GGA-PBEsol run on rock-salt lanthanum phosphide finished: longitudinal speed of sound in a polycrystal = 5.150 km/s, transverse speed of sound in a polycrystal = 2.968 km/s, elastic Debye temperature = 328.0 K
rev-vdW-DF2 run on sperrylite (platinum diarsenide) finished: longitudinal speed of sound in a polycrystal = 4.921 km/s, transverse speed of sound in a polycrystal = 2.860 km/s, elastic Debye temperature = 356.4 K; vs measured: Debye temperature 325 K (approximate)
MACE-MPA-0 (machine-learned potential) run on NaCu2 [Fd-3m], using the NaAg2 cell parameters finished: longitudinal speed of sound in a polycrystal = 2.580 km/s, transverse speed of sound in a polycrystal = 1.740 km/s, elastic Debye temperature = 201.7 K
PET-OMat-S (machine-learned potential) run on La3Al [Pm-3m] finished: longitudinal speed of sound in a polycrystal = 3.166 km/s, transverse speed of sound in a polycrystal = 1.748 km/s, elastic Debye temperature = 184.9 K; vs measured: Debye temperature 160 K (single crystal, calorimetric, T^3 term of the low-temperature heat capacity in 5 T)
GGA-PBEsol run on Cu2O [Pn-3m] (remark: doubtful) finished: longitudinal speed of sound in a polycrystal = 4.938 km/s, transverse speed of sound in a polycrystal = 0.811 km/s, elastic Debye temperature = 118.9 K; vs measured: longitudinal speed of sound 4.5 km/s (single crystal), Debye temperature 188 K (cuprite, 298 K)
SevenNet-0 (machine-learned potential) run on InAlO3 [Pm-3m] finished: longitudinal speed of sound in a polycrystal = 6.747 km/s, transverse speed of sound in a polycrystal = 3.344 km/s, elastic Debye temperature = 514.4 K
MACE-MPA-0 (machine-learned potential) run on Nb6CoCu [Pm-3] finished: longitudinal speed of sound in a polycrystal = 5.580 km/s, transverse speed of sound in a polycrystal = 2.818 km/s, elastic Debye temperature = 369.3 K
GGA-PBE run on mercury(II) oxide [F-43m] finished: longitudinal speed of sound in a polycrystal = 3.018 km/s
GGA-PBEsol run on cubic niobium nitride finished: longitudinal speed of sound in a polycrystal = 7.898 km/s, transverse speed of sound in a polycrystal = 4.059 km/s, elastic Debye temperature = 613.4 K; vs measured: Debye temperature 363 K (calorimetric, heat capacity); NbN (hexagonal epsilon-NbN, P63/mmc): longitudinal speed of sound 8.77 km/s (ceramic, 300 K, ultrasonic interferometry), transverse speed of sound 4.91 km/s (ceramic, 300 K, ultrasonic interferometry)
PET-OMat-S (machine-learned potential) run on bromargyrite (silver bromide) finished: longitudinal speed of sound in a polycrystal = 2.845 km/s, transverse speed of sound in a polycrystal = 1.204 km/s, elastic Debye temperature = 138.9 K; vs measured: longitudinal speed of sound 3.06 km/s (low temperature, LA phonon velocity near zone centre), Debye temperature 144 K (298 K, calorimetric, fitted to room-temperature data)
PET-OMAD-S (machine-learned potential) run on delta-titanium nitride finished: longitudinal speed of sound in a polycrystal = 9.565 km/s, transverse speed of sound in a polycrystal = 5.488 km/s, elastic Debye temperature = 863.6 K; vs measured: longitudinal speed of sound 9.4 km/s (Brillouin scattering), transverse speed of sound 5.72 km/s (Brillouin scattering), Debye temperature 636 K (B1, calorimetric, computed per mole of metal atoms, not per mole of all atoms, low-temperature specific heat)
GGA-PBEsol run on rock-salt copper(I) bromide finished: longitudinal speed of sound in a polycrystal = 3.651 km/s, transverse speed of sound in a polycrystal = 1.535 km/s, elastic Debye temperature = 195.7 K; vs measured: CuBr (F-43m): longitudinal speed of sound 3.33 km/s (single crystal, low temperature, resonant Brillouin scattering), Debye temperature 163 K (from elastic constants, from the elastic constants measured by Hanson et al.)
GGA-PBE run on Li2TlPb [Fm-3m] finished: longitudinal speed of sound in a polycrystal = 2.385 km/s, transverse speed of sound in a polycrystal = 1.205 km/s, elastic Debye temperature = 143.7 K
CHGNet 0.3.0 (machine-learned potential) run on Cu3Au-type Pt3Mn, using the Pt3Zn cell parameters finished: longitudinal speed of sound in a polycrystal = 3.216 km/s, transverse speed of sound in a polycrystal = 1.133 km/s, elastic Debye temperature = 154.6 K
PET-OMat-S (machine-learned potential) run on cesium sodium yttrium fluoride [Fm-3m], using the Cs2NaBiF6 cell parameters finished: longitudinal speed of sound in a polycrystal = 3.189 km/s, transverse speed of sound in a polycrystal = 1.789 km/s, elastic Debye temperature = 217.2 K
SevenNet-0 (machine-learned potential) run on skutterudite iron triantimonide, using the RhSb3 cell parameters finished: longitudinal speed of sound in a polycrystal = 3.558 km/s, transverse speed of sound in a polycrystal = 1.753 km/s, elastic Debye temperature = 198.4 K; vs measured: FeSb3 (skutterudite, Im-3): Debye temperature 245 K (film, from elastic constants, nuclear inelastic scattering)
PET-OMat-S (machine-learned potential) run on CsCl-type CsAu [Pm-3m] finished: longitudinal speed of sound in a polycrystal = 1.700 km/s, transverse speed of sound in a polycrystal = 0.991 km/s, elastic Debye temperature = 94.26 K; vs measured: Debye temperature 72 K (CsCl type, 4.2 K, from recoil-free fraction relative to metallic Au, at 1 bar, 197Au Mössbauer spectroscopy)
GGA-PBEsol run on half-Heusler VNiSb finished: longitudinal speed of sound in a polycrystal = 5.175 km/s, transverse speed of sound in a polycrystal = 2.590 km/s, elastic Debye temperature = 340.5 K
SevenNet-l3i5 (machine-learned potential) run on GaY3N4 [P-43m] finished: longitudinal speed of sound in a polycrystal = 5.831 km/s, transverse speed of sound in a polycrystal = 2.666 km/s, elastic Debye temperature = 349.5 K
GGA-PBE run on rock-salt indium nitride [Fm-3m] finished: longitudinal speed of sound in a polycrystal = 5.862 km/s, transverse speed of sound in a polycrystal = 3.428 km/s, elastic Debye temperature = 477.4 K; vs measured: InN (wurtzite, P63mc): Debye temperature 660 K (calorimetric, calorimetry)
PET-OMat-S (machine-learned potential) run on iron [Fm-3m] finished: longitudinal speed of sound in a polycrystal = 5.170 km/s, transverse speed of sound in a polycrystal = 3.331 km/s, elastic Debye temperature = 499.9 K; vs measured: Fe (Im-3m): longitudinal speed of sound 5.84 km/s, transverse speed of sound 3.25 km/s; Fe (α, Im-3m): Debye temperature 467 K (bulk)
r²SCAN run on B2AlSb3 [Imm2] finished: longitudinal speed of sound in a polycrystal = 5.507 km/s, transverse speed of sound in a polycrystal = 3.345 km/s, elastic Debye temperature = 394.8 K
GGA-PBEsol run on L12 NiAu3 finished: longitudinal speed of sound in a polycrystal = 3.603 km/s, transverse speed of sound in a polycrystal = 1.337 km/s, elastic Debye temperature = 180.7 K
PET-OMAD-S (machine-learned potential) run on PbNbO3 [Pm-3m], using the BaNbO3 cell parameters finished: longitudinal speed of sound in a polycrystal = 5.396 km/s, transverse speed of sound in a polycrystal = 2.579 km/s, elastic Debye temperature = 362.0 K